Simulation summary

- orthorhombic BiAl2SbO8 [Immm]: DFT (PBEsol) lowest optical phonon at the zone centre (negative if imaginary) 69.79 cm⁻¹
- tetragonal YNbO4 (yttrium niobate) [I4_1/amd], on the lattice of YVO4: r2SCANh calculated smallest direct gap 5.635 eV; vs experiment: unstrained YNbO4 (monoclinic fergusonite, C2/c): band gap = 4.55 eV (powder, UV-vis diffuse reflectance)